{"formula": "TiMo2Se6", "sg": "P-3m1, #164", "xc": "r2SCAN meta-GGA", "near-Fermi-level density of states (DOS, window half-width ≈ 0.2 eV) [states/eV per atom]": 0.389}
{"formula": "ordered Hf0.4Zr0.6S1.4Se0.6", "sg": "P3m1, #156", "case": "under biaxial strain of +3% in the (0001) plane", "xc": "rev-vdW-DF2", "cell volume per atom [Å³ per atom]": 24.1}
{"formula": "ordered NbS0.5Se1.5", "sg": "P-6m2, #187", "xc": "GFN1-xTB (tight binding)", "cell volume per atom [Å³ per atom]": 17.2}
{"formula": "Ti3TaSi4", "sg": "Pmmm, #47", "xc": "DFT (PBEsol)", "cell volume per atom [Å³ per atom]": 14.6}
{"formula": "M'-YTaO4", "sg": "P2/c", "case": "+1.6% biaxial strain in the (001) plane, other dimensions held", "xc": "HSE06@PBE", "calculated lowest direct bandgap [eV]": 6.273, "measured": "unstrained YTaO4 (C2/c): band gap = 5.0 eV (transmittance)"}
{"formula": "ordered Ta0.5Nb0.5Ru", "sg": "I4/mmm, #139", "case": "external pressure of 2.5 GPa", "xc": "DFT-LDA", "near-Fermi-level density of states (DOS, window half-width ≈ 0.2 eV) [states/eV per atom]": 1.090, "Fermi-surface average of vF [10⁵ m/s]": 4.124}
{"formula": "WRu2Al", "sg": "P4/mmm", "xc": "SevenNet-l3i5 (machine-learned potential)", "remark": "doubtful: it relaxed to a cell whose proportions differ from the given one's by over 8%; without LO-TO splitting", "highest phonon wavenumber at q = 0 (without LO–TO splitting) [cm^-1]": 256}
{"formula": "cubic perovskite AlYO3", "xc": "BLYP", "harmonic mean of the directional hole effective masses [m_e]": 0.769}
{"formula": "MoSi2-type AlAu2", "xc": "r2SCAN meta-GGA", "remark": "without LO-TO splitting", "highest phonon wavenumber at q = 0 (without LO–TO splitting) [cm^-1]": 191}
{"formula": "ordered NaAuTe0.5Se0.5", "sg": "Amm2, #38", "xc": "vdW-DF", "cell volume per atom [Å³ per atom]": 27.2}
{"formula": "ordered ZnS0.75Te0.25", "sg": "Cm, #8", "case": "external pressure of 6 GPa", "xc": "PBE+D3(BJ)", "remark": "doubtful", "harmonic mean of the directional hole effective masses [m_e]": 0.343}
{"formula": "Ta2SiS", "sg": "Amm2", "xc": "PET-OMat-S (machine-learned potential)", "formation energy [eV/atom]": -0.15}
{"formula": "ordered ZnS0.5Te0.5", "sg": "R3m, #160", "case": "under biaxial strain of +0.8% in the (0001) plane", "xc": "PBE+D3", "calculated band gap [eV]": 0.31, "measured": "unstrained ZnS0.5Te0.5 (alloy): band gap = 2.36 eV"}
{"formula": "Ca2Na4CS2", "sg": "P4/mmm, #123", "xc": "DFT-LDA", "near-Fermi-level density of states (DOS, window half-width ≈ 0.2 eV) [states/eV per atom]": 0.870}
{"formula": "GeTe", "case": "sheet", "xc": "rSCAN", "ionization potential [eV]": 4.39}
{"formula": "ordered Hg0.25Zn0.75S0.5Te0.5", "sg": "P3m1, #156", "case": "under biaxial strain of -1% in the (0001) plane", "xc": "DFT (PBEsol)", "cell volume per atom [Å³ per atom]": 24.7}
{"formula": "MoNi6Si6", "sg": "P6/mmm, #191", "xc": "PET-OMat-S (machine-learned potential)", "cell volume per atom [Å³ per atom]": 11.9}
{"formula": "AuInSn", "sg": "F-43m", "xc": "RPBE", "cell volume per atom [Å³ per atom]": 26.0}
{"formula": "CrCl3", "case": "sheet, biaxially strained in plane by +2%", "xc": "HSE06 hybrid DFT", "net magnetization [μ_B/atom]": 0.75}
{"formula": "As4S3Te3", "sg": "R3m", "xc": "PBE+D3(BJ)", "cell volume per atom [Å³ per atom]": 23.2}
{"formula": "2H-MoTe2", "sg": "P63/mmc, #194", "case": "under biaxial strain of +3% in the (0001) plane", "xc": "DFT-LDA", "calculated band gap [eV]": 0.49, "measured": "unstrained MoTe2 (2H, P63/mmc): band gap = 0.86 eV (300 K, near-infrared transmission in diamond anvil cell)"}
{"formula": "PtSiCSn", "sg": "P3m1", "xc": "r²SCAN+SOC", "calculated band gap [eV]": 0.00}
{"formula": "Pt", "sg": "Fm-3m, #225", "xc": "DFT-LDA", "near-Fermi-level density of states (DOS, window half-width ≈ 0.2 eV) [states/eV per atom]": 1.786, "Fermi-surface average of vF [10⁵ m/s]": 4.392}
{"formula": "Cs4WSO6", "sg": "P3", "xc": "DFT-LDA", "formation energy [eV/atom]": -2.01}
{"formula": "ordered Sc0.8In0.2N", "sg": "R-3m, #166", "case": "under +2.25% shear between [0001] and [1-100]", "xc": "DFT (PBEsol)", "remark": "doubtful", "effective mass of electrons [m_e]": 0.38}
{"formula": "Ni5CoO6", "sg": "P-3m1, #164", "case": "under biaxial strain of -1.2% in the (0001) plane", "xc": "rigid-ion Morse (force field)", "E(ε) − E(0) [meV per atom]": 3.254, "⟨σ∥⟩ (tension positive) [GPa]": -4.789}
{"formula": "LaLu2AlO6", "sg": "Pmn21", "xc": "r²SCAN+D4", "remark": "doubtful: it includes the strain energy of another functional's geometry", "formation energy [eV/atom]": -3.55}
{"formula": "ordered Zr0.5Ti0.5O2", "sg": "Cmmm, #65", "xc": "HSE06 hybrid DFT", "calculated lowest direct bandgap [eV]": 3.798, "measured": "Zr0.5Ti0.5O2 (alloy, Pbcn): band gap = 3.65 eV (diffuse reflectance at room temperature)"}
{"formula": "Co2Ni2SiGe", "sg": "Pm", "case": "-0.75% uniaxial strain along [001]", "xc": "DFT (PBE)", "near-Fermi-level density of states (DOS, window half-width ≈ 0.4 eV) [states/eV per atom]": 0.783, "E(ε) − E(0) [meV per atom]": 0.376, "stress along the uniaxial loading direction (positive for tension) [GPa]": -1.520}
{"formula": "Sn4La3", "sg": "Cmcm, #63", "xc": "DFT (PBE)", "near-Fermi-level density of states (DOS, window half-width ≈ 0.4 eV) [states/eV per atom]": 0.527}
{"formula": "AlIn2AsSb2", "sg": "P3m1, #156", "case": "under biaxial strain of +3% in the (0001) plane", "xc": "DFT-LDA", "lowest optical phonon frequency at Γ (imaginary shown as negative) [cm^-1]": 36.66}
{"formula": "In2NAs", "sg": "P-4m2, #115", "xc": "PW91", "formation energy [eV/atom]": 0.11}